DFT results

1. PtSSe₃Sn (space group C2/m): rev-vdW-DF2 B_0 39 GPa
2. PtCu2 (space group P21/m), (010) surface, 6.8 Å film: PBEsol calculated electronic band gap 0.00 eV
3. FeSb₂ (iron diantimonide), film with its surfaces parallel to the (001) planes, ca. 8 Å thick, outermost iron exchanged for nickel: rVV10 magnetization M 0.22 Bohr magnetons per atom
4. NaTaO3 (space group R-3): r²SCAN cell volume per atom 12.8 A^3/atom; vs experimental value: NaTaO3 (Pnma): volume 12.54 Å³/atom (diffraction)
5. CsCaBr₃ (cesium calcium tribromide) (space group P6₃/mmc), neutral vacancy on the calcium sublattice, 30-atom simulation cell: r²SCAN M_tot per cell 2 μ_B
6. GeO₄Ti (space group Cmmm), palladium atom occupying a germanium lattice site, on 1 of 4 sublattice sites: PBEsol ΔE_sub 3.92 eV
7. delafossite AgInO2 (space group R-3m), (11-20) surface, 9.8 Å film: HSEsol calculated electronic band gap 1.66 eV; vs experimental value: AgInO2 (R-3m): optical gap 2.1 eV (from a Tauc plot, at an unstated temperature, by diffuse reflectance, on a powder)
8. delta-molybdenum mononitride (space group P6₃mc), oxygen atom occupying a nitrogen lattice site (site 2 of 2), with 12.5% oxygen: rVV10 density of states within about 0.4 eV of the Fermi energy 0.380 states/eV per atom
9. MgAg₂ intermetallic (space group Immm), (001) facet, 8.8 Å thin film: PBE+SOC (remark: doubtful: it includes the strain energy of another functional's geometry) surface energy σ 1.12 J/m^2
10. Br₅Cd₄Cl₂I, ultrathin sheet: PBE (remark: doubtful: the cell and its end members may not have kept one structure) alloy formation energy referenced to the corresponding Cd₂I₃Cl and Cd₂Br₃Cl sheets 0.494 meV/atom
11. HgMg₅S₄Se₂ (space group Cm): r²SCAN CBM effective mass 0.26 m_e
12. Sb₂Te₃ (antimony tritelluride) (space group R3̄m), ultrathin sheet, 2L: LDA E_vac − E_CBM 4.31 eV
13. tantalum tin sulfide TaSnS₄ (space group P2/m), ultrathin sheet, 2L: LDA density of states within about 0.2 eV of the Fermi energy 0.411 states/eV per atom
14. AlAsGa₃P₃ (space group Cm): HSE06@PBE calculated electronic band gap 2.12 eV
15. (110)-oriented LiN₃Si₂ surface (space group Cmc2₁), 9.2 Å thin film: HSE06@PBE calculated E_g (direct) 5.181 eV
16. tantalum tungsten molybdenum sulfide Ta₂WMoS₈ (space group Pmm2): r²SCAN density of states within about 0.4 eV of the Fermi energy 0.319 states/eV per atom